Crystal  Space group  Case  expt.  Theory  Remark  Result
IrAl3  #221  Ni_Ir center, substituted fraction x = 1/8  -  GGA-PBEsol  -  density of states within about 0.4 eV of the Fermi energy 0.296 states/eV per atom
4H-NbSe2  -  -  band gap 0 eV (a metal, no gap)  DFT-LDA  -  theoretical energy gap 0.00 eV
ordered NiGe0.5Si0.5  -  (100)-oriented film, ca. 9 Å thick, outermost germanium exchanged for titanium  -  GGA-PBEsol  -  density of states within about 0.2 eV of the Fermi energy 0.509 states/eV per atom
NbW3S5Se3  Cm  sheet, 2 layers  -  PBE+D3(BJ)  -  cleavage energy 0.63 J m⁻²
HfNi4AsP  #65  -  -  GGA-PBEsol  -  ΔH_f -0.71 eV/atom
Ba2ScGaO4F2  #139  -  -  r²SCAN+rVV10  -  G_Hill 80.51 GPa; modulus of elasticity (Hill average) 202.0 GPa; mixing enthalpy with respect to P4/mmm BaGaO2F and P4/mmm BaScO2F -23.17 meV per atom; Poisson's ratio ν_H in the Hill approximation 0.254; longitudinal sound velocity v_l (polycrystalline) 6.366 km s⁻¹; transverse sound velocity v_t of the polycrystalline aggregate 3.654 km s⁻¹
MgPbO2  #99  two-dimensional crystal, 4-layer stack  -  GGA-PBE  doubtful  ionization potential 4.25 eV
InGaSe2  -  Pb substituting for In in a sheet, 1 in 9  -  r2SCAN meta-GGA  -  theoretical largest gap near E_F 1.096 eV; theoretical HOMO-LUMO gap 0.129 eV
WN  #194  Sb_W center (site 2 of 2), substituted fraction x = 1/16  -  r2SCAN meta-GGA  -  lattice constant a 2.851 angstrom; lattice parameter c 11.80 angstrom; average nearest-neighbor distance at the 6-coordinate dopant site 2.422 angstrom; volumetric strain based on volume per atom 2.755 %
PtNi2  #71  (100)-oriented surface, t_film = 6.7 Å  -  vdW-DF-C09  -  surface energy per unit area 2.99 J m⁻²
BaSrTi2O6  R3m  -  -  GGA-PBEsol  -  ρ 5.604 g cm⁻³; mean nearest-neighbour distance 2.062 angstrom; lattice constant a 5.585 angstrom; lattice parameter c 13.71 angstrom; mean bond length at the Ba site for 12-fold coordination 2.795 angstrom; mean bond length at the Sr site for 12-fold coordination 2.796 angstrom
Fe2CoPd  P4/mmm  -  -  PET-OMat-S (machine-learned potential)  without LO-TO splitting  highest phonon wavenumber at q = 0 (without LO–TO splitting) 243 cm^-1
ordered In0.5Al0.5N  #166  -  In0.5Al0.5N (alloy, wurtzite, P63mc): optical gap 2.56 eV (film, sputtered on sapphire, degenerate n-type 10^20-10^21 cm-3, Burstein-Moss shifted)  GGA-PBE  -  theoretical largest gap near E_F 1.988 eV; theoretical HOMO-LUMO gap 1.988 eV
ordered W0.5Mo0.5SeTe  #156  V_W (q = 0) center, cell size N_atoms = 24  -  rev-vdW-DF2  -  theoretical HOMO-LUMO gap 0.000 eV
TaNbO5  #38  -  -  SevenNet-l3i5 (machine-learned potential)  doubtful: the cell and its end members may not have kept one structure  mixing enthalpy with respect to Cmmm Ta2O5 and Cmmm Nb2O5 -1.344 meV per atom
3R-MoS2  -  -  MoS2 (2H, P63/mmc): hole mass 0.8 m_e (in the basal plane, 20 K, ARPES)  rSCAN  -  direction-averaged hole mass m_h (harmonic mean) 0.718 m₀